Simulation summary

V_Sc^{0} in ScBi3O6 (P21/c) (supercell of 40 atoms) was studied in HSE06, where its theoretical energy of the lowest unoccupied state relative to the highest occupied state equals 1.032 eV, its cell spin magnetic moment equals 1 μ_B and its max. atomic spin moment m_s equals 0.192 μ_B.
Within HISS, AcHO2 (P21) (remark: doubtful) is found to have a harmonic average of the effective mass of holes over crystal directions of 1.703 m_e.
The (100) surface of CaIrSn (P4/nmm) (6.6 Å film) was studied in WC (remark: doubtful), where its DOS near E_F (about ±0.2 eV) equals 0.531 states/eV per atom.
Within HSE06, V_Ta^{0} in TiTaAl2 (P4/mmm) (supercell size: 32 atoms, reference: pure elements) (remark: doubtful: it includes the strain energy of another functional's geometry) is found to have an energy of formation of 1.5 eV.
The (110) surface of Y2CoZn (P4/mmm) (9.6 Å film) was studied in HSEsol (remark: doubtful: it includes the strain energy of another functional's geometry), where its surface energy per unit area equals 1.4 J/m2.
Co_Al in AgCuAl2S4 (I-42m) (sublattice concentration 1/8) was studied in HSE06 (remark: doubtful), where its cell spin magnetic moment equals 4 μ_B.
Within WC, the (001) face of strontium hexafluorogermanate (SrGeF6) (Fm-3m) (12.6 Å thin film) is found to have an E_vac − E_CBM of 2.8 eV.
Ni3Si (Pm-3m) was studied in PBEsol, where its cell volume per atom equals 10 Å^3/atom.
A 2D slab of W3Mo2S7Se3 (Cm) (2L) was studied in rVV10 (remark: doubtful), where its E_vac − E_CBM equals 3.9 eV.
Within PBEsol, PuRu2Si2 (I4/mmm) is found to have a cell volume per atom of 16 Å^3/atom.
Ag_Pt in PtPdSn4 (P4/mmm) (sublattice concentration 1/4) was studied in PBEsol, where its DOS near E_F (about ±0.4 eV) equals 0.395 states/eV per atom.
Within PBEsol, In_Zn (next to 2 Cu and 10 Zn) in CuZn8 (I4/mmm) (sublattice concentration 1/24) is found to have a substitutional energy of 0.7 eV.
Within LDA, a film, in (001) orientation, of Ir2NiGe4 (approximately 11 Å thick, indexed in the ordered unit cell, with Ru on the outermost Ir sites) is found to have a WF of 4.7 eV.
Within r²SCAN, La2RuPd(110) (Fm-3m) (10.1 Å thin film) is found to have a surface energy per unit area of 0.8 J/m2.
Within PBEsol+U, the (001) face of rutile (titanium(IV) oxide) (7.4 Å thin film) (remark: doubtful: it includes the strain energy of another functional's geometry) is found to have a surface energy per unit area of 1.8 J/m2. In the lab, TiO2 (rutile, P42/mnm) shows a mean surface energy of 2.2 J/m² (surface enthalpy).
Within M06-SX, t-zirconium(IV) oxide is found to have a theoretical bandgap energy of 6.4 eV. When it is measured, the band gap is 5.8 eV (tetragonal).
V_Zn^{0} (site 2 of 5) in Mg2CdZn5O8 (P3m1) (supercell of 64 atoms) was studied in r²SCAN, where its cell spin magnetic moment equals 1.984 μ_B and its max. atomic spin moment m_s equals 0.437 μ_B.
Ba2CoN2 (C2/m) was studied in PBEsol, where its net spin moment equals 0.2 Bohr magnetons per atom.
Ti4Fe5Ga(110) (P4/mmm) (4.1 Å thin film) was studied in PBEsol (remark: doubtful), where its net spin moment equals 0.4 Bohr magnetons per atom.
MgYRh(10-10) (P-62m) (18.8 Å thin film) was studied in r²SCAN+SOC, where its DOS near E_F (about ±0.2 eV) equals 0.493 states/eV per atom.
Nb_U in caesium uranate (Cs2UO4) (I4/mmm) (sublattice concentration 1/5) was studied in PBEsol+U, where its theoretical largest spacing between adjacent energy levels near the Fermi level equals 2.743 eV and its theoretical energy of the lowest unoccupied state relative to the highest occupied state equals 0.000 eV.
Be substituting for Cu (site 1 of 2) in Cu3Nb2O8 (P-1) (1 in 6) was studied in PBEsol0 (remark: not the ground state; doubtful), where its theoretical largest spacing between adjacent energy levels near the Fermi level equals 3.484 eV. In the lab, Cu3Nb2O8 (P-1) shows a band gap of 2.5 eV (film, 145 nm, 295 K, UV-vis absorption edge).
Ag_V in A15 V3Sn (Pm-3n) (sublattice concentration 1/24) was studied in r²SCAN+SOC, where its DOS near E_F (about ±0.4 eV) equals 1.019 states/eV per atom.
Within r²SCAN, Pb_Bi (site 1 of 2) in rhombohedral barium bismuth oxide (R-3) (sublattice concentration 1/6) is found to have an a-axis lattice constant of 6.173 Å, a lattice parameter c of 14.96 Å, an average distance from the dopant site to its 6 nearest neighbors of 2.185 Å and a change in average atomic volume of -0.738 %.